First-principles data

* Ni4Al (Imma), (001) surface, 5.9 Å film: r2SCAN meta-GGA calculated band gap 0.00 eV
* orthorhombic ordered BaSe₀.₅Te₀.₅(001) (Pmmn), 9.6 Å slab: DFT (PBEsol) electron affinity 2.72 eV
* hexagonal AlPdMg₂(0001) (P6₃/mmc), 17.2 Å slab: BLYP work function 2.74 eV
* Rb2Cd2OSe2 (C2/m), (010) surface, 8.5 Å film: DFT (PBEsol) ionization energy 4.49 eV
* Fe13Ge3 (Pm-3m), Mg substituting for Fe (site 2 of 4), 1 in 26: DFT (PBEsol) density of states within about 0.4 eV of the Fermi level 0.912 states/eV per atom, spin polarisation near the Fermi level -8.51 %, net spin moment of the cell 47.12 μB, largest spin moment on one atom 2.503 μB
* wurtzite-derived Mg₂PN₃, Fe_P, 1 out of 6: r2SCAN meta-GGA net spin moment of the cell 3 μB, largest spin moment on one atom 2.255 μB
* Zn8S3Se4Te (Pm), Sb substituting for S (site 1 of 3), 1 in 6: HSE06 hybrid DFT calculated gap between filled and empty levels 0.000 eV
* monoclinic SrTa₂O₆ (strontium metatantalate) (C2/m): DFT (PBEsol) volume 14.6 Å³/atom; vs expt.: SrTa2O6 (Pnma): volume = 13.12 Å³/atom (diffraction)
* orthorhombic Al₂Ga₃In₂Sb₇ (Imm2), neutral Alᵢ, 28 atoms per supercell: r2SCAN meta-GGA largest shift of a host atom 1.964 Å
* tetragonal Ni₄PtFeMn₄(110) (P4mm), 8.2 Å slab: HSE06 hybrid DFT calculated band gap 0.00 eV
* trigonal Mo₃NbSe₆Te₂ (P3m1), neutral V_Se (site 3 of 6), 36 atoms per supercell: HSE03 density of states within about 0.4 eV of the Fermi level 0.268 states/eV per atom
* rhombohedral AgSb₂Te₄ (R-3m), nanosheet, 1-layer-thick film: LDA (VWN) calculated band gap 0.00 eV